First-principles data

Calculations on the monoclinic Al4SiO8 (001) surface [C2/m, No. 12] (22.3-Å-thick slab) with GGA-PBE yield a theoretical smallest direct gap of 2.572 eV. Experiment gives bulk Al4SiO8 (mullite, Pbam) a band gap of 7.7 eV (single crystal, 2:1-mullite). With HSE, we obtain for the (010) surface of Li2AgCl3 [Immm] (13.1 Å film) a theoretical smallest direct gap of 4.491 eV. Calculations on the monoclinic Sn2CdO3 (100) surface [C2/m, No. 12] (4.6-Å-thick slab) with PBE0@PBE yield a theoretical smallest direct gap of 2.489 eV. With GGA-PBEsol, we obtain for the trigonal Al2PSb (11-20) surface [P3m1, No. 156] (4.1-Å-thick slab) a theoretical smallest direct gap of 1.784 eV. Calculations on the monoclinic Ge2Si3 (001) surface [C2/m, No. 12] (d_slab = 10.6 Å, hydrogen termination) with AM05 yield a theoretical smallest direct gap of 1.310 eV. With r²SCAN, we obtain for orthorhombic PdS2 (remark: doubtful: the gap is so narrow that the bands may be crossed or inverted) a theoretical smallest direct gap of 1.002 eV. Calculations on ZrPtS2Se2 [Pm] with rev-vdW-DF2 yield a theoretical smallest direct gap of 0.604 eV. Calculations on a freestanding sheet of monoclinic MoSSe [Cm, No. 8] (number of layers: 2) with PBE+D3(BJ) yield a theoretical smallest direct gap of 1.258 eV. Calculations on the rhombohedral ZnSiN2 (11-20) surface [R3m, No. 160] (7.6-Å-thick slab) with HSE06@PBE yield a theoretical smallest direct gap of 2.579 eV. With RPBE, we obtain for the CuPt-ordered GaInAs2 (11-20) surface [R3m, No. 160] (6.2-Å-thick slab) a theoretical smallest direct gap of 0.712 eV. Experimentally, bulk Ga0.5In0.5As (alloy, F-43m) has a band gap of 0.81 eV. With GGA-PBEsol, we obtain for the orthorhombic Zn2Hg2CdTe5 (010) surface [Imm2, No. 44] (6.7-Å-thick slab) a theoretical smallest direct gap of 1.043 eV. Calculations on a freestanding sheet of rhombohedral BiSbSTe2 [R3m, No. 160] (number of layers: 2) with PBE+D3(BJ) yield a theoretical smallest direct gap of 0.592 eV. Calculations on a freestanding sheet of hexagonal BP [P6_3/mmc, No. 194] (number of layers: 3) with rev-vdW-DF2 yield a theoretical smallest direct gap of 0.188 eV. When BP (F-43m) is measured, the smallest direct gap is 4.25 eV (film, photo- and electroreflectance). With GGA-PBEsol, we obtain for the hexagonal TiRbPBr2 (11-20) surface [P-6m2, No. 187] (4.2-Å-thick slab) a theoretical smallest direct gap of 0.611 eV. With HSE, we obtain for the rutile TiO2 (001) surface [P4_2/mnm, No. 136] (8.8-Å-thick slab) a theoretical smallest direct gap of 4.101 eV. When bulk TiO2 (rutile, P42/mnm) is measured, the smallest direct gap is 3.2 eV. Calculations on the (11-20) surface of Ga3Al2Sb5 [R3m] (4.4 Å film) with LDA yield a theoretical smallest direct gap of 1.324 eV. Experiment gives Al0.4Ga0.6Sb (alloy, F-43m) a band gap of 1.16 eV (300 K, cast ingot, p-type 8.6e17 to 2.8e18 cm-3, optical).